Simulation summary

compound & space group & experiment & functional & remark & result \\
\hline
CeNi4Cd & F-43m & - & r2SCAN & - & theoretical density 9.41 g/cm3; decomposition energy (negative if stable) -18 meV atom⁻¹; energy of cohesion 4.25 eV atom⁻¹; total density of states (TDOS) at E$_{F}$ 0.36 per eV per atom \\
Eu$_{3}$AsI$_{3}$ & I4$_{1}$32 & - & r2SCAN+rVV10 & - & average volume per atom 36.4 Å³/atom \\
VTiCl$_{6}$ & R$\bar{3}$ & - & PBE & - & maximum magnetic moment on an individual atom 2.06 Bohr magnetons; magnetization 0.19 T; magnitude of the spin polarisation P at the Fermi energy 100 %; energy advantage of parallel spin alignment over the best alternative arrangement 38 meV per magnetic atom \\
Sr2HfZrO6 & P21/c & - & r2SCAN & - & average volume per atom 13.8 Å³/atom \\
CdNaRbTe$_{2}$ & P3m1 & - & HSEsol & - & formation energy -0.89 eV atom⁻¹ \\
CrV$_{2}$Si & Ama2 & - & r2SCAN & - & average volume per atom 12.2 Å³/atom \\
zircon-type calcium chromate & - & formation enthalpy -1379 kJ/mol, or -2.382 eV/atom (tetragonal) & r2SCANh & - & formation energy -2.42 eV atom⁻¹ \\
VSe & P63/mmc & volume 16.59 Å³/atom (diffraction) & HSE06 & - & average volume per atom 18.7 Å³/atom \\
TlOs$_{2}$O$_{8}$P & P1 & - & r2SCAN & the magnetic order is undecided & maximum magnetic moment on an individual atom 0.93 Bohr magnetons; magnetization 0.05 T; magnitude of the spin polarisation P at the Fermi energy 31 %; energy advantage of parallel spin alignment over the best alternative arrangement -180 meV per magnetic atom \\
HgPd2S3 & P-3m1 & - & r2SCAN & - & average volume per atom 19.1 Å³/atom \\
Fe$_{4}$KAsTe$_{3}$ & Amm2 & - & r2SCAN+rVV10 & - & maximum magnetic moment on an individual atom 3.04 Bohr magnetons; magnetization 0.00 T; energy advantage of parallel spin alignment over the best alternative arrangement -182 meV per magnetic atom \\
hexagonal InFeO$_{3}$ & - & - & PBE with spin-orbit coupling in second variation & - & PBE orbital magnetic moment of the most magnetic atom 0.033 Bohr magnetons \\